Calculated properties

Compound	Symmetry	Case	Functional	Result	experimental value
Y2HfIr3	P4/mmm	-	r²SCAN	lattice parameter a 3.257 Å; c lattice constant 10.79 Å; D$_{calc}$ 13.54 g/cm3; ⟨d$_{NN}$⟩ 2.858 Å	-
SnHgS	P3m1	-	r²SCAN	lattice parameter a 4.100 Å; D$_{calc}$ 7.058 g/cm3; ⟨d$_{NN}$⟩ 2.858 Å	-
Mn$_3$TlF$_7$	Imma	-	PBE+U	lattice parameter a 7.406 Å; lattice parameter b 11.51 Å; c lattice constant 7.846 Å	-
C$_4$H$_{11}$NO$_2$S	Pmn2$_1$	-	HSE06+D3	lattice parameter a 7.738 Å; lattice parameter b 6.558 Å; D$_{calc}$ 1.409 g/cm3; ⟨d$_{NN}$⟩ 1.155 Å; d$_{min}$(H–first shell) 1.018 Å; distance from hydrogen to the furthest atom in its first coordination sphere 1.091 Å	a = 7.733, b = 6.629, c = 6.587 Å (100 K, diffraction, on the paper's own axes)
Hg$_3$Cd$_2$Se$_2$TeS$_2$	Pm	at 1.5 gigapascals	r²SCAN	lattice parameter a 7.469 Å; lattice parameter b 4.306 Å; c lattice constant 17.74 Å; D$_{calc}$ 6.911 g/cm3; ⟨d$_{NN}$⟩ 2.590 Å; d$_{min}$(Te–first shell) 2.770 Å	-
Au3Cu	Pmmn	-	r²SCAN	lattice parameter a 4.692 Å; lattice parameter b 5.593 Å; c lattice constant 4.932 Å; D$_{calc}$ 16.79 g/cm3; ⟨d$_{NN}$⟩ 2.786 Å; minimum pair distance r$_{min}$ around Au sites 2.780 Å	-
PtLa	P6$_3$/mmc	-	r²SCAN	lattice parameter a 4.629 Å; c lattice constant 5.736 Å; D$_{calc}$ 10.42 g/cm3; ⟨d$_{NN}$⟩ 2.950 Å	-
ζ-Zn$_{13}$Fe	-	-	GGA-PBEsol	lattice parameter a 10.57 Å; lattice parameter b 7.434 Å; c lattice constant 4.982 Å; D$_{calc}$ 7.825 g/cm3; ⟨d$_{NN}$⟩ 2.521 Å; lattice parameter β (conventional cell) 100.9 deg	a = 10.862, b = 7.608, c = 5.061 Å (X-ray diffraction, on the paper's own axes), density = 7.18 g/cm³ (monoclinic)
In$_5$Cu$_2$Ag	Cm	-1.6% (001) biaxial strain	r²SCAN	lattice parameter a 9.244 Å; lattice parameter b 3.111 Å; c lattice constant 11.69 Å; D$_{calc}$ 8.145 g/cm3; ⟨d$_{NN}$⟩ 2.802 Å; d$_{min}$(Ag–first shell) 2.814 Å	-
Hf2S2SeTe	Cm	at 2 GPa	r2SCAN+D3(BJ)	lattice parameter a 13.57 Å; lattice parameter b 3.702 Å; c lattice constant 6.385 Å; D$_{calc}$ 7.236 g/cm3; ⟨d$_{NN}$⟩ 2.592 Å; d$_{min}$(Te–first shell) 2.852 Å	-
2H-molybdenum ditelluride	P6$_3$/mmc	+1.5% (11$\bar{2}$0) biaxial strain	r2SCAN+rVV10	lattice parameter a 3.578 Å; c lattice constant 14.39 Å; D$_{calc}$ 7.380 g/cm3; ⟨d$_{NN}$⟩ 2.722 Å; d$_{min}$(Mo–first shell) 2.722 Å; distance from molybdenum to the furthest atom in its first coordination sphere 2.735 Å	unstrained MoTe2 (hexagonal, P63/mmc): density = 7.7 g/cm³ (298 K); unstrained MoTe2 (P63/mmc): a = 3.52, c = 13.91 Å (single crystal, 100 K, single-crystal X-ray diffraction)
C$_4$H$_{20}$B$_4$Br$_2$N$_2$O$_6$	P$\bar{1}$	at 3 gigapascals	r2SCAN+D3(BJ)	lattice parameter a 4.775 Å; lattice parameter b 8.502 Å; c lattice constant 8.729 Å; D$_{calc}$ 2.102 g/cm3; ⟨d$_{NN}$⟩ 1.156 Å; mean distance between the bromine site and the 3 closest atoms 2.255 Å	-